First-principles data

Q: What does DFT-LDA give for Pb2TiSnO6 (I4/m) (+1% biaxial strain in the (110) plane, other dimensions held)?
A: The energy relative to the unstrained cell is 2.963 meV/atom and the mean in-plane stress, positive in tension is 4.235 GPa.

Q: What does WC give for YLuO$_3$ (P3m1) (lattice fixed to that of LaYO$_3$)?
A: The calculated band gap is 3.6 eV.

Task: estimate the DFT-LDA result for Cu$_3$PS$_4$ (copper(I) tetrathiophosphate) (P2$_1$).
Answer: density of states within about 0.4 eV of the Fermi level 0.465 states/eV per atom

Task: estimate the DFT (PBEsol) result for Al$_5$CuW$_2$ (P4/mmm) (uniaxial strain ε = +0.8% along [100]).
Answer: volume 15 Å³/atom

Q: What does DFT (PBEsol) give for Mo$_3$TiN$_4$ (P2/m) (+1.6% (001) biaxial strain)?
A: The density of states within about 0.2 eV of the Fermi level is 0.426 states/eV per atom, the energy relative to the unstrained cell is 10.25 meV/atom and the mean in-plane stress, positive in tension is 10.67 GPa.

Task: estimate the DFT (PBE) result for CdCaO$_2$ (P4/mmm) (+3.6% biaxial strain in (001), no Poisson relaxation).
Answer: lowest optical phonon at the zone centre (negative if imaginary) 102.8 cm⁻¹

Task: estimate the WC result for Rb4Au7Sn2 (R-3m) (+1.5% biaxial strain in the (11-20) plane).
Answer: volume 30 Å³/atom
Experimentally, unstrained Rb4Au7Sn2 (R-3m) has a volume of 29.88 Å³/atom (diffraction).

Task: estimate the PBE+D3(BJ) result for NaSbBr2Cl2 (Pm).
Answer: lattice constant a 6.556 Å, lattice constant b 4.060 Å, lattice constant c 7.157 Å, density 3.514 g/cm³, mean distance to the nearest neighbour 2.729 Å and β of the conventional cell 111.4 °

Q: What does DFT (PBEsol) give for Sn$_2$Ge$_5$Si (I$\bar{4}$2m) (+1% (001) biaxial strain)?
A: The strain normal to the (001) plane is -0.854 %.

Q: What does spline MEAM (force field) give for R8 elemental silicon (R$\bar{3}$) (remark: doubtful: this method may have relaxed the cell to another structure than the given one)?
A: The transverse speed of sound in a polycrystal is 6.279 km/s and the elastic Debye temperature is 809.8 K.
Experimentally, Si (Fd-3m) has a transverse speed of sound of 5.35 km/s (298 K, isotropic average from elastic moduli). Experimentally, Si (diamond, Fd-3m) has a Debye temperature of 640 K (300 K).

Task: estimate the WC result for Pb$_2$SeTe (R$\bar{3}$m) (P = 2 GPa).
Answer: calculated band gap 0.3 eV
When PbSe0.5Te0.5 (alloy, Fm-3m) at ambient pressure is measured, the band gap is 0.3 eV (300 K, optical gap).

Q: What does DFT (PBE) give for Co$_9$Fe (Amm2) (uniaxial strain ε = -1% along [010])?
A: The longest distance from Fe to its first shell of neighbours is 2.524 Å and the mean transverse strain is 0.320 %.

Q: What does DFT (PBE) give for HfZrO$_4$ (hafnium zirconate) (P$\bar{4}$m2) (+3.6% (001) biaxial strain)?
A: The strain normal to the (001) plane is -1.202 %.

Q: What does vdW-DF2 give for AlIn$_4$P$_3$Sb$_2$ (R3m)?
A: The formation energy is -0.2 eV/atom.

Q: What does r2SCAN meta-GGA give for ScSi$_2$NbO$_8$ (I$\bar{4}$m2) (+3.6% biaxial strain in (001), no Poisson relaxation)?
A: The calculated smallest direct gap is 3.025 eV.

Q: What does DFT (PBEsol) give for MgNb2O6 (Pbcn) (+0.75% shear strain between [100] and [010]) (remark: doubtful)?
A: The mean electron effective mass is 3.04 m_e.

Q: What does r2SCAN meta-GGA give for a sheet of CdCl$_2$ (cadmium dichloride)?
A: The mean in-plane Young's modulus of the sheet is 28.03 N/m.

Q: What does DFT (PBE) give for Ru$_6$LaDyC$_4$ (P6/mmm)?
A: The net magnetic moment is 0.4 μB/atom.

Q: What does DFT (PBE) give for Hg2ZnTe3 (Imm2)?
A: The volume is 34 Å³/atom.

Task: estimate the DFT-LDA result for Li2PdAu (Fm-3m).
Answer: lowest optical phonon at the zone centre (negative if imaginary) 128.3 cm⁻¹

Task: estimate the DFT (PBE) result for Nb$_6$TaC$_7$ (R$\bar{3}$m) (uniaxial strain ε = +1% along [11$\bar{2}$0]).
Answer: density of states within about 0.4 eV of the Fermi level 0.373 states/eV per atom, energy relative to the unstrained cell 1.548 meV/atom and uniaxial stress, positive in tension 4.473 GPa

Task: estimate the PBE+D3(BJ) result for HgCdTe$_2$ (P3m1) (+1% (0001) biaxial strain).
Answer: calculated band gap 0.0 eV

Task: estimate the DFT (PBEsol) result for TiNbHf$_2$O$_8$ (P$\bar{4}$m2).
Answer: net magnetic moment 0.0 μB/atom

Q: What does r2SCAN meta-GGA give for AuPt$_3$ (Pm$\bar{3}$m)?
A: The elastic constant C44 is 68.64 GPa, the Poisson's ratio (Hill average) is 0.395, the longitudinal speed of sound in a polycrystal is 3.875 km/s, the transverse speed of sound in a polycrystal is 1.614 km/s and the elastic Debye temperature is 215.9 K.